tetragonal tungsten silicide, neutral W antisite on the Si site, -0.5% biaxial strain in the (001) plane, 27-atom supercell by GGA-PBEsol (remark: doubtful) → N(E) within ~0.4 eV of EF 0.323 states/eV per atom
GeSb2Se4, 2D sheet by r²SCAN (remark: doubtful) → electron affinity 4.66 eV
L12 trinickel silicide (111) surface, d_slab = 10.1 Å by LDA → theoretical energy gap 0.00 eV [observed: bulk Ni3Si (Pm-3m): band gap = 0 eV (metallic, no gap)]
ordered Ge0.5Si2.5N4 in I-4, No. 82, Ga dopant on a Si site (site 1 of 2), substitution level 1/10 by GGA-PBEsol → a 6.554 Å, c-axis length 6.573 Å, mean distance between the dopant and its 4 nearest neighbours 1.900 Å, atomic volume change ΔΩ/Ω0 2.077 %
MAX-phase Ti2GaC, neutral Ti antisite on the Ga site, 32-site supercell, all Δμ = 0 relative to the elemental phases by GGA-PBEsol → energy of formation 1.57 eV
ordered Mg0.25Zn0.75O in Cm, No. 8, Mn dopant on a Zn site (site 2 of 3), substitution level 1/12 by GGA-PBE → a 11.99 Å, cell length b 3.297 Å, c-axis length 5.685 Å, mean distance between the dopant and its 4 nearest neighbours 2.040 Å, atomic volume change ΔΩ/Ω0 0.567 %
europous oxide (110) surface in Fm-3m, No. 225, d_slab = 8.8 Å by GGA-PBEsol → vacuum work function 2.37 eV [observed: EuO (Fm-3m): work function = 2 eV]
Sr2TiTaO6 in P4/mmm, No. 123 by GGA-PBE → theoretical energy gap 0.00 eV
cubic BaTiO3 in Pm-3m by r²SCAN → volume per atom 12.8 A^3/atom [observed: volume = 13.61 Å³/atom (diffraction)]
ZrTaS4 in P-3m1, No. 164 by r²SCAN → N(E) within ~0.4 eV of EF 0.305 states/eV per atom
RbAu4In2 in I4/mcm, (101) surface, 9.1 Å film by GGA-PBEsol → mean NN distance 2.813 Å, extent of the slab's atomic coordinates along the surface normal 8.340 Å, smallest interatomic separation 2.661 Å
face-centered cubic platinum (001) surface, d_slab = 11.8 Å by GGA-PBEsol → mean NN distance 2.742 Å, extent of the slab's atomic coordinates along the surface normal 9.662 Å, smallest interatomic separation 2.732 Å
alpha-zirconium in P6_3/mmc, No. 194 by r²SCAN+rVV10 → N(E) within ~0.4 eV of EF 1.028 states/eV per atom
natrite (disodium carbonate) by GGA-PBE → formation energy from the elements -1.76 eV/atom [observed: formation enthalpy = -1131 kJ/mol, or -1.954 eV/atom (298 K)]
K4HfCS6 (010) surface in Imm2, No. 44, d_slab = 11.3 Å by rSCAN → ionization potential 5.15 eV
TiMoN2 (11-20) surface in P-6m2, No. 187, d_slab = 4.3 Å by GGA-PBEsol → specific surface energy 2.99 J/m2